Computed values

demicheleite-(I) (BiSI) (Pnma) / HSE06 / theoretical smallest direct band-gap energy Eg,dir: 2.54 eV [observed: smallest direct gap 1.63 eV (room-temperature photoluminescence peak)]
CrMn3N (P4/mmm) / PBE / cell volume per atom: 10.7 Å³/atom
tetragonal NiSe (P4/nmm) / r²SCAN / net magnetization: 0.00 μ_B/atom
triclinic Ca2Co3Fe2O10 (P1) / r²SCAN / cell volume per atom: 11.2 Å³/atom